AgCsPo (space group No. 129), +3% biaxial strain in the (001) plane
functional: HSE06
theoretical Eg: 1.07 eV

BaZn4Si3 (space group P4/mmm)
functional: HSE06
theoretical Eg: 0.00 eV

In₅AlCa (space group No. 123)
functional: HSE06
theoretical Eg: 0.00 eV

ordered Ga₀.₇₅Al₀.₂₅P₀.₅As₀.₅ (space group No. 35)
functional: r²SCAN50
theoretical Eg: 3.92 eV

W2Se3Te (space group P3m1), +3% biaxial strain in the (0001) plane
functional: HSE06
theoretical Eg: 0.74 eV

Zr₃Si₄C₇ (space group No. 160)
functional: HSE12s+SOC
theoretical Eg: 1.37 eV

monoclinic TaBiBa₂O₆, +1% biaxial strain in the (100) plane
functional: HSE06
theoretical Eg: 3.53 eV
measured: TaBiBa2O6 (R-3): band gap = 3.2 eV (film, 40 nm, optical absorption)

PbLiP (space group No. 129)
functional: HSE12
theoretical Eg: 0.66 eV

calcium metaantimonate (CaSb₂O₆) (space group No. 12), on the lattice of CaV2O6
functional: DD-RSH-CAM+SOC
theoretical Eg: 4.97 eV
measured: unstrained CaSb2O6 (layered structure, P-31m): band gap = 3.6 eV

ordered Hg₀.₈Cd₀.₂S (space group No. 119)
functional: PBEsol0
theoretical Eg: 1.10 eV

RuCu3 (space group P-6m2)
functional: HSE06
theoretical Eg: 0.00 eV

Cs3H2F (space group Fmmm)
functional: LDA
theoretical Eg: 2.15 eV

ScLuLa₂O₆ (space group No. 187)
functional: HSE06
theoretical Eg: 2.99 eV

Mg₃SSe₂ (space group No. 71), +2% biaxial strain in the (001) plane, other dimensions held
functional: HSE06
theoretical Eg: 2.85 eV

Al₃GaIn₂Sb₆ (space group No. 157)
functional: HSE06
theoretical Eg: 1.08 eV

Si₄C₃Ge (space group No. 121)
functional: TASK
theoretical Eg: 0.56 eV

LiC₂O₂ (space group No. 12), -1% biaxial strain in the (010) plane
functional: HISS
theoretical Eg: 4.11 eV

TiNb3C2N2 (space group I4/mmm)
functional: HSE12s
theoretical Eg: 0.00 eV

wolframite indium orthoniobate
functional: HSE12s+SOC
theoretical Eg: 5.24 eV

AlInMgTe₄ (space group No. 82), +2% uniaxial strain along [100]
functional: PBE0-1/3
theoretical Eg: 3.37 eV

α-gallium sesquioxide (space group No. 167), +1.5% uniaxial strain along [1-100]
functional: RS-DDH
theoretical Eg: 5.26 eV
measured: unstrained Ga2O3 (α, corundum, R-3c): band gap = 5.1 eV

NbSnS2Se2 (space group P-3m1)
functional: PBEsol+DMFT
theoretical Eg: 0.00 eV

WSi (space group No. 129)
functional: r²SCAN-L
theoretical Eg: 0.00 eV

PtHf₂H₂ (space group No. 139)
functional: LDA
theoretical Eg: 0.00 eV